Computed values

compound  symmetry  system  measured  functional  result
GeSb2S2Te2  R3m  +2% biaxial strain in the (0001) plane  -  rev-vdW-DF2  lattice constant a 4.156 Å; lattice constant c 38.57 Å; density 5.487 g/cm³; mean distance to the nearest neighbour 2.853 Å; shortest distance from Te to its first shell of neighbours 2.974 Å; longest distance from Te to its first shell of neighbours 3.292 Å
FeB-type manganese monoboride  -  +2% axial strain in the [100] direction  MnB (Pnma): a = 5.539, b = 2.962, c = 4.127 Å (single crystal, 295 K, single-crystal X-ray diffraction, on the paper's own axes); unstrained MnB (Pnma): density = 6.2 g/cm³ (288 K)  PBE  lattice constant a 5.550 Å; lattice constant b 2.964 Å; lattice constant c 4.093 Å; density 6.486 g/cm³; mean distance to the nearest neighbour 1.984 Å; shortest distance from Mn to its first shell of neighbours 2.169 Å